DFT results

[PBE] TiCoCuAl (P4mm, tetragonal): density of states within about 0.2 eV of the Fermi level = 0.691 states/eV per atom, mean Fermi velocity = 3.017 10⁵ m/s
[PBEsol] TaNbO4 (Cmmm, orthorhombic): longest distance from Nb to its first shell of neighbours = 2.073 Å
[PBEsol] WN (P6_3/mmc, hexagonal): density of states within about 0.2 eV of the Fermi level = 0.309 states/eV per atom
[PET-MAD-S 1.6 (machine-learned potential)] Al2NP (P3m1), -2% biaxial strain in the (0001) plane: volume = 14.5 Å³/atom
[PBE] InGaTe3 (P63/mmc): density = 5.670 g/cm³, mean distance to the nearest neighbour = 2.859 Å, lattice constant a = 4.619 Å, lattice constant c = 17.99 Å, mean distance from the Te site to its first shell of neighbours = 2.947 Å
[PBEsol] PtNi5 (Pmmm, orthorhombic), -1% uniaxial strain along [001]: density of states within about 0.2 eV of the Fermi level = 1.672 states/eV per atom, spin polarisation near the Fermi level = -75.85 %, largest spin moment on one atom = 0.685 μB
[PBEsol] cubic Nb3Sn: calculated band gap = 0.00 eV; vs lab value: band gap = 0 eV (A15, a metal, no gap)
[PBEsol] HfZrS4, sheet, +0.75% biaxial strain in its plane: ionization energy = 6.43 eV
[PBEsol] NiCoO2 (R-3m), +0.75% biaxial strain in the (0001) plane: strain normal to the (0001) plane = -0.425 %
[PW91] AlB2-type NbB2 (P6/mmm, hexagonal): calculated band gap = 0.00 eV; vs lab value: band gap = 0 eV (AlB2 type, a metal, no gap)
[PBE] YInN2 (P4/mmm, tetragonal), +2% biaxial strain in the (001) plane: calculated band gap = 0.00 eV
[HSE06] V2SSe3 (P3m1, trigonal), on the lattice of Nb2SSe3: calculated band gap = 0.00 eV
[HSE06@PBE] MgGeO3 (C2/m, monoclinic), +3% biaxial strain in the (001) plane: calculated smallest direct gap = 4.239 eV; vs lab value: unstrained MgGeO3 (Pbca): optical gap = 5.68 eV (polycrystal, 295 K, diffuse reflectance)
[PBE+U] LiCaCoF6 (Cc, monoclinic): net magnetic moment = 0.44 μB/atom
[PBE+D3(BJ)] SiSe2 (Ibam, orthorhombic), +1.5% biaxial strain in the (100) plane: lowest optical phonon at the zone centre (negative if imaginary) = 55.37 cm⁻¹, mean electronic relative permittivity = 5.469, long-wavelength refractive index (mean over directions) = 2.339
[GLLB-SC] Na4Br3Cl (Pm-3m, cubic): calculated smallest direct gap = 8.215 eV
[PBEsol] Al3V2As3 (R32), spins alternating (10-10) planes: density of states within about 0.4 eV of the Fermi level = 0.569 states/eV per atom, largest spin moment on one atom = 0.001 μB, energy relative to the ferromagnetic start = -67.72 meV per V atom
[PBEsol] AgIn4 (P-6m2): volume = 23.5 Å³/atom
[PBEsol] cubic Laves phase NaAu2, at 2.5 GPa: Poisson's ratio (Hill average) = 0.340, longitudinal speed of sound in a polycrystal = 3.545 km/s, transverse speed of sound in a polycrystal = 1.744 km/s, elastic Debye temperature = 216.5 K
[PBEsol] Ti2TaCu3 (P3m1, trigonal), at 10 GPa: volume = 13.5 Å³/atom
[r2SCAN+rVV10] FeTaSe4 (P-6m2), no spin: volume = 20.3 Å³/atom
[PBEsol] Ba2TiPbO6 (P4/mmm, tetragonal), at 4 GPa: volume = 13.8 Å³/atom
[HSE06@PBE] SiGe3C4 (P-43m, cubic), -3% biaxial strain in the (111) plane: calculated band gap = 2.34 eV
[PET-OMAD-S (machine-learned potential)] TiTaNbN3 (P3m1): bulk modulus = 289 GPa
[rigid-ion Morse (force field)] tetragonal BaTiO3, +3% biaxial strain in the (100) plane, other dimensions held (remark: doubtful): lowest optical phonon at the zone centre (negative if imaginary) = 173.5 cm⁻¹
[PET-MAD-S 1.6+D3(BJ) (machine-learned potential)] 3R-MoS2, -1% biaxial strain in the (0001) plane: energy relative to the unstrained cell = 3.486 meV/atom, mean in-plane stress, positive in tension = -3.177 GPa
[r2SCAN] Ta2O5 (Cm, monoclinic): volume = 12.9 Å³/atom; vs lab value: Ta2O5 (Pmmm): volume = 12.73 Å³/atom (diffraction)
[MACE-MPA-0 (machine-learned potential)] RuNbN2 (R-3m, rhombohedral): bulk modulus = 274 GPa
[HSE06@PBE] Mo4SSe7 (P3m1), -1% biaxial strain in the (0001) plane: calculated smallest direct gap = 1.717 eV
[LDA] anti-Ruddlesden-Popper Ca4P2O, +2.25% biaxial strain in the (110) plane, other dimensions held: calculated band gap = 1.13 eV
[PBEsol] Ti2NbCo4Al5 (Pm, monoclinic), -2.25% biaxial strain in the (100) plane: volume = 13.1 Å³/atom
[PBE] MgBi2SnO6 (Cm): density = 7.544 g/cm³, mean distance to the nearest neighbour = 2.049 Å, lattice constant a = 6.024 Å, lattice constant b = 5.820 Å, lattice constant c = 8.255 Å, β of the conventional cell = 92.27 °